DFT results

We ran DFT-r2SCAN on monoclinic Bi2NbTaO10 (space group Pm) (using the TaNbV2O10 cell parameters) and found that its mean distance to the nearest neighbour is 1.881 Å and its mean distance from the Bi site to its 5 nearest neighbours is 2.023 Å. We ran CHGNet 0.3.0 (machine-learned potential) on NaCl-type lanthanum monoarsenide (remark: without LO-TO splitting) and found that its top optical phonon is 64 cm-1. We ran PBE+D3(BJ) on tetragonal Zn3HgS4 (space group P-4m2) ((001)-plane biaxial strain: +2.4%) and found that its energy relative to the unstrained cell is 5.096 meV/atom and its mean in-plane stress, positive in tension is 1.563 GPa. When tetragonal Ag2NaSbS4 (space group I-42m) (at a pressure of 4 GPa) is calculated with DFT-PBE, the lattice constant a is 6.198 Å, the lattice constant c is 9.863 Å, the density is 4.284 g/cm³, the mean distance to the nearest neighbour is 2.441 Å, the shortest distance from Ag to its first shell of neighbours is 2.494 Å and the longest distance from Ag to its first shell of neighbours is 2.494 Å. We ran MACE-MPA-0 (machine-learned potential) on monoclinic Zn5MgO6 (space group Cm) (remark: without LO-TO splitting) and found that its top optical phonon is 539 cm-1. We ran DFT-PBE on tetragonal Ge2BC2 (space group I4/mmm) and found that its density of states within about 0.2 eV of the Fermi level is 0.161 states/eV per atom. We ran PBE+D3(BJ) on monoclinic indium(II) selenide (space group C2/m) ((010)-plane biaxial strain: +1.5%) and found that its energy relative to the unstrained cell is 2.997 meV/atom and its mean in-plane stress, positive in tension is 1.223 GPa. When trigonal Ge7C (space group P3m1) ((0001)-plane biaxial strain: +0.8%) is calculated with DFT-r2SCAN, the energy relative to the unstrained cell is 1.438 meV/atom and the mean in-plane stress, positive in tension is 1.544 GPa. We ran SCAN on AgO4I (space group I-42m) (remark: doubtful: the gap is so narrow that the bands may be inverted) and found that its mean electron mass is 0.36 m_e. We ran PBE+D3(BJ) on tetragonal Fe4S3Te (space group P4mm) and found that its density of states within about 0.2 eV of the Fermi level is 0.630 states/eV per atom, its spin polarisation near the Fermi level is -7.02 % and its largest spin moment on one atom is 0.165 μB. When L10 iron palladium (ferromagnetic (110) sheets with alternating magnetization) is calculated with DFT-PBEsol (remark: doubtful), the density of states within about 0.4 eV of the Fermi level is 1.654 states/eV per atom. When orthorhombic Al3PAs2 (space group Imm2) is calculated with DFT-r2SCAN (remark: without LO-TO splitting), the top optical phonon is 422 cm-1. We ran rev-vdW-DF2 on Zr2Si3C3Sn2 (space group P3m1) and found that its volume is 16.5 Å³/atom. When willemite-II trisilicon tetranitride (at a pressure of 5 GPa) is calculated with DFT-PBE, the lowest optical phonon at the zone centre (negative if imaginary) is 276.0 cm⁻¹ and the mean electronic relative permittivity is 4.656. In experiments on Si3N4 (P63/m) at ambient pressure, the electronic permittivity is 4. When HfP2S6 (space group Fdd2) is calculated with DFT-r2SCAN, the hole mass (harmonic mean over directions) is 1.622 m_e. We ran HSE06@PBE on monoclinic caesium tetrachloromercurate (space group P21) ((010)-plane biaxial strain: +0.8%) and found that its calculated band gap is 4.32 eV. When cubic AgRbCsAsCl6 (space group F-43m) (using the CsRbAgSbCl6 cell parameters) is calculated with DFT-PBEsol, the mean electron mass is 0.33 m_e. We ran DFT-PBEsol on monoclinic GeSi2N4 (space group P21/m) ((010)-plane biaxial strain: +0.5%) and found that its longest distance from Si to its first shell of neighbours is 1.755 Å. When monoclinic WNbGe2Si2 (space group Cm) ((001)-plane biaxial strain: -2%) is calculated with DFT-PBEsol, the density of states within about 0.2 eV of the Fermi level is 0.281 states/eV per atom, the energy relative to the unstrained cell is 15.35 meV/atom and the mean in-plane stress, positive in tension is -8.452 GPa. When tetragonal RuHfPb2O6 (space group I4/m) ((110)-plane biaxial strain: +2.4%) is calculated with DFT-PBEsol, the net moment is 0.20 μB/atom. When rhombohedral Al2PAs (space group R3m) is calculated with PBE+SOC, the hole mass (harmonic mean over directions) is 0.297 m_e. When Mg4HgO5 (space group Immm) is calculated with DFT-PBE, the hole mass (harmonic mean over directions) is 2.116 m_e. We ran DFT-r2SCAN on Ga2LuAlO6 (space group R3) and found that its hole mass (harmonic mean over directions) is 2.144 m_e. When rhombohedral CdCuGe2O6 (space group R3) is calculated with DFT (LDA), the calculated band gap is 0.00 eV.